{"formula": "CaMgO2", "sg": "Pmmn", "case": "+1.6% biaxial strain in the (001) plane", "xc": "PET-MAD-S 1.6 (machine-learned potential)", "E_strained − E_unstrained [meV per atom]": 5.174, "average in-plane stress (tensile positive) [GPa]": 4.380}
{"formula": "NaLi3Be2S4", "sg": "Cm, monoclinic", "xc": "HSE06", "volume [Å³/atom]": 15.7}
{"formula": "K2TlCl3", "sg": "Immm, orthorhombic", "case": "(100)-plane biaxial strain: +1.5%, cell clamped out of plane", "xc": "PBEsol", "lowest zone-center optical phonon frequency (negative if imaginary) [cm-1]": 43.62}
{"formula": "AlB2-type zirconium boride", "sg": "P6/mmm, hexagonal", "case": "+2.25% [11-20]/[1-100] shear strain", "xc": "LDA", "density of states within about 0.2 eV of the Fermi energy [states/eV per atom]": 0.102}
{"formula": "HfTiNb8", "sg": "Cmmm", "case": "+1.5% biaxial strain in the (010) plane", "xc": "PET-MAD-S 1.6 (machine-learned potential)", "lowest zone-center optical phonon frequency (negative if imaginary) [cm-1]": 32.11}
{"formula": "NaBSiS4", "sg": "I-4", "xc": "PBEsol", "static dielectric constant κ": 7.6}
{"formula": "AgBGeO4", "sg": "I-4", "xc": "MACE-MPA-0 (machine-learned potential)", "bulk modulus K [GPa]": 109}
{"formula": "ScRuNiGa", "sg": "F-43m, cubic", "xc": "HSE06", "volume [Å³/atom]": 14.1}
{"formula": "LaSc4", "sg": "I4/mmm", "xc": "AM05", "density of states within about 0.2 eV of the Fermi energy [states/eV per atom]": 1.872}
{"formula": "Ta2Hf2Ru", "sg": "I4/mmm, tetragonal", "xc": "r2SCAN", "remark": "without LO-TO splitting", "ω_max(Γ) [cm-1]": 189}
{"formula": "MnAl", "sg": "Pm-3m", "case": "-1.6% biaxial strain in the (110) plane", "xc": "HSE06", "lowest zone-center optical phonon frequency (negative if imaginary) [cm-1]": 277.5}
{"formula": "SnS2 (stannic sulfide)", "sg": "R-3m, rhombohedral", "case": "(0001)-plane biaxial strain: +1.6%, cell clamped out of plane", "xc": "r²SCAN+D3(BJ)", "remark": "without LO-TO splitting", "ω_max(Γ) [cm-1]": 350, "measured": "unstrained SnS2 (P-3m1): highest zone-centre phonon = 339 cm⁻¹ (single crystal, room-temperature far-infrared reflectivity)"}
{"formula": "Hg2Zn3SeTe4", "sg": "R3m, rhombohedral", "xc": "PBEsol", "modulus of rigidity (Hill average) [GPa]": 18.93, "isotropic Young's modulus in the Voigt–Reuss–Hill (VRH) scheme [GPa]": 50.20, "c11 [GPa]": 76.70, "c12 [GPa]": 34.52, "c13 [GPa]": 31.26, "c33 [GPa]": 86.25}
{"formula": "B2 YCd", "sg": "Pm-3m, cubic", "xc": "vdW-DF2", "volume [Å³/atom]": 27.5, "measured": "volume = 25.72 Å³/atom (diffraction)"}
{"formula": "Mo2Si", "sg": "I4/mcm, tetragonal", "xc": "PET-OMAD-S (machine-learned potential)", "volume [Å³/atom]": 14.2}
{"formula": "Ta2Si3C5", "sg": "P3m1, trigonal", "case": "-2.25% strain applied along the [0001] axis", "xc": "LDA", "density of states within about 0.2 eV of the Fermi energy [states/eV per atom]": 0.283}
{"formula": "PdF4", "sg": "Fdd2", "case": "+2.4% biaxial strain in the (001) plane, other dimensions held", "xc": "HSE06", "calculated direct gap Eg,dir [eV]": 2.929}
{"formula": "AlGaSe3", "sg": "Cc, monoclinic", "xc": "LDA", "volume [Å³/atom]": 26.3}
{"formula": "Ni2Ru3", "sg": "R-3m, rhombohedral", "xc": "PBEsol", "volume [Å³/atom]": 12.4}
{"formula": "InGa2AlSb2As2", "sg": "Cm", "xc": "LDA", "remark": "doubtful: it includes the strain energy of another functional's geometry", "formation energy from the elements [eV atom⁻¹]": -0.18}
{"formula": "Pb4Te2BrCl3", "sg": "Cm, monoclinic", "xc": "MS-B86bl", "average electron effective mass [m₀]": 0.25}
{"formula": "cristobalite-type BPO4", "sg": "I-4", "case": "at 12 GPa", "xc": "PET-OMAD-S (machine-learned potential)", "c44 [GPa]": 94.51, "Poisson's ratio (Voigt–Reuss–Hill average)": 0.222, "polycrystalline longitudinal elastic wave velocity vl [km s⁻¹]": 7.728, "transverse wave speed cT in a polycrystalline solid [km s⁻¹]": 4.621, "Debye temperature from elastic constants [K]": 731.1}
{"formula": "KSrCO3F", "sg": "P-6m2, hexagonal", "case": "(0001)-plane biaxial strain: -3%, cell clamped out of plane", "xc": "r2SCAN", "E_strained − E_unstrained [meV per atom]": 15.01, "average in-plane stress (tensile positive) [GPa]": -4.944}
{"formula": "GaS (gallium monosulfide)", "sg": "R-3m, rhombohedral", "xc": "r²SCAN+rVV10", "formation energy from the elements [eV atom⁻¹]": -0.81, "measured": "GaS (P63/mmc): formation enthalpy = -46.4 kcal/mol (298 K, combustion calorimetry)"}
{"formula": "ordered Ge0.5Si3.5C", "sg": "R3m, rhombohedral", "case": "under 4 GPa pressure", "xc": "r2SCAN", "density of states within about 0.2 eV of the Fermi energy [states/eV per atom]": 0.079}
{"formula": "ZrCu2Ga", "sg": "Fm-3m, cubic", "xc": "optB88-vdW", "volume [Å³/atom]": 15.1}
{"formula": "CaGa2Se2Te2", "sg": "Cccm, orthorhombic", "xc": "PBEsol", "remark": "doubtful", "static dielectric constant κ": 15.5}
{"formula": "Sr2Ca", "sg": "R-3m, rhombohedral", "xc": "PBEsol", "ρλ perpendicular to the c-axis [10⁻¹⁶ Ω m²]": 24.37, "ρ × λ parallel to the c axis [10⁻¹⁶ Ω m²]": 25.22}
{"formula": "NbCdI4", "sg": "C2/m", "xc": "r2SCAN", "remark": "doubtful: it includes the strain energy of another functional's geometry", "formation energy from the elements [eV atom⁻¹]": -0.58}
{"formula": "LiLuC2O6", "sg": "R-3, rhombohedral", "xc": "WC", "volume [Å³/atom]": 10.3}
{"formula": "PbB2ZrS5O", "sg": "P1, triclinic", "xc": "AM05", "remark": "doubtful: it includes the strain energy of another functional's geometry", "alloy formation enthalpy from the R-3 parent compounds PbB2ZrO6 and PbB2ZrS6 [meV per atom]": 2.377}
{"formula": "Mg4Cu4AsP3", "sg": "I4mm, tetragonal", "xc": "r2SCAN", "D_calc [g/cm^3]": 4.687, "average nearest-neighbor distance [Å]": 2.499, "lattice parameter a [Å]": 5.460, "cell parameter along the c axis [Å]": 12.34, "average distance d_avg from As to the 9 nearest atoms [Å]": 2.651, "average distance d_avg from P to the 9 nearest atoms [Å]": 2.608}